Calculated properties

crystal  symmetry  system  lab value  method  remark  result
Ga₃InP₃Sb  P3m1, #156  at 2 GPa  -  HSE06 hybrid DFT  -  theoretical lowest direct bandgap 0.379 eV
Mg5Y  Cmmm  -  -  HSE12s  -  lowest zone-center optical phonon frequency (negative if imaginary) 139.5 cm-1
CdSnSiO5  C2/c  at 16 GPa  -  M06-2X  -  theoretical E_g 8.40 eV
vacancy-ordered double perovskite Br₆PtRb₂  Fm3̄m, #225  -  -  DFT (PBEsol)  without LO-TO splitting  highest optical phonon frequency at Γ 237 cm-1
GaAl2P3  I-4m2  +1.2% uniaxial strain along [001]  -  r2SCAN meta-GGA  -  atomic volume 20.5 Å^3/atom
InZr₃  I4/mmm, #139  -  -  r2SCAN meta-GGA  -  volumetric mass density 7.157 g/cm^3; mean distance to the closest neighbouring atom 3.090 angstrom; lattice parameter a 4.370 angstrom; c 9.439 angstrom; ⟨d⟩ from the In site to its 12 NNs 3.174 angstrom
AlGa₂In₂P₅  R3m, #160  -  -  PET-MAD-S 1.6 (machine-learned potential)  -  C44 34.85 GPa; Voigt-Reuss-Hill Poisson ratio ν_VRH 0.270; empirical Vickers hardness estimate 5.935 GPa; longitudinal sound velocity v_l (polycrystalline) 5.531 km/s; polycrystalline shear wave velocity 3.106 km/s; Θ_D (elastic) 364.7 K
C₃GeSi₄  Pmm2, #25  -  -  MS-B86bl  -  density of states within about 0.2 eV of the Fermi energy 0.097 states/eV per atom
TlHIBr  Ima2  -  -  MACE-MPA-0 (machine-learned potential)  -  formation enthalpy -0.61 eV/atom
Ga₂ScY  Amm2, #38  -  -  r2SCAN+SOC  -  density of states within about 0.2 eV of the Fermi energy 0.722 states/eV per atom; mean Fermi velocity ⟨v_F⟩ 3.007 10⁵ m/s
Ag₂AlInO₄  P3̄m1, #164  -  -  DFT (PBEsol)  -  lowest zone-center optical phonon frequency (negative if imaginary) 34.42 cm-1; ⟨ε_∞⟩ 5.934; lattice thermal conductivity parallel to c (300 K) 17.73 W m⁻¹ K⁻¹; n_∞ (orientational average) 2.436
Ga2AlP2As  P-3m1  at 1.5 GPa  -  MACE-MPA-0 (machine-learned potential)  -  atomic volume 17.0 Å^3/atom
Ba2Ca4HfO8  I4/mmm  -  -  MACE-MPA-0 (machine-learned potential)  -  Θ_D (elastic) 394.0 K
HMgRaSb  P3m1, #156  -  -  r2SCAN meta-GGA  -  theoretical lowest direct bandgap 2.476 eV
Mg₂O₃Zn  I4/mmm, #139  at 8 GPa  -  r2SCAN meta-GGA  -  directionally averaged lattice thermal conductivity κ_L at room temperature 30.47 W m⁻¹ K⁻¹; lattice thermal conductivity κ_⊥ (normal to c) at room temperature 34.69 W m⁻¹ K⁻¹; mean κ_lat of the monoisotopic crystal at room temperature 31.90 W m⁻¹ K⁻¹
alpha-AgGaO₂  R3̄m, #166  -  AgGaO2 (Pna21): volume = 13.59 Å³/atom (293 K, diffraction)  LAK  -  atomic volume 12.6 Å^3/atom
CdP₂Si chalcopyrite  -  +0.5% uniaxial strain along [100]  -  r2SCAN meta-GGA  without LO-TO splitting  highest optical phonon frequency at Γ 477 cm-1
S₂Te₂TiW  P6̄m2, #187  -  -  r2SCAN+rVV10  -  lattice parameter a 3.441 angstrom; c 13.02 angstrom; volumetric mass density 6.854 g/cm^3; mean distance to the closest neighbouring atom 2.591 angstrom
Ag₆F₈Sr  R3̄, #148  +3% uniaxial strain along [1-100], other dimensions held  -  r2SCAN meta-GGA  doubtful  ε(0) 10.6
Zn2ZrO4  Pbam  -  -  DFT (PBEsol)  -  harmonic mean of the directional hole effective masses 1.495 m_0; G_Hill 58.34 GPa; Young's modulus E in the Hill approximation 156.7 GPa; Voigt-Reuss-Hill Poisson ratio ν_VRH 0.343; longitudinal sound velocity v_l (polycrystalline) 6.497 km/s
Bi₂Cl₂SSe  Cm, #8  -  -  r2SCAN+D3(BJ)  -  atomic volume 28.9 Å^3/atom
AgAsCa₂  Fm3̄m, #225  -  -  DFT (PBEsol)  -  longitudinal sound velocity v_l (polycrystalline) 4.419 km/s; polycrystalline shear wave velocity 2.557 km/s; Θ_D (elastic) 296.1 K
LiNbO2  P63/mmc  +0.8% biaxial strain in the (11-20) plane  unstrained LiNbO2 (P63/mmc): volume = 9.66 Å³/atom (diffraction)  DFT-LDA  -  atomic volume 9.3 Å^3/atom
O₂P₄S₂SeTe  Cm, #8  -  -  DFT (PBEsol)  -  CBM effective mass 0.31 m_0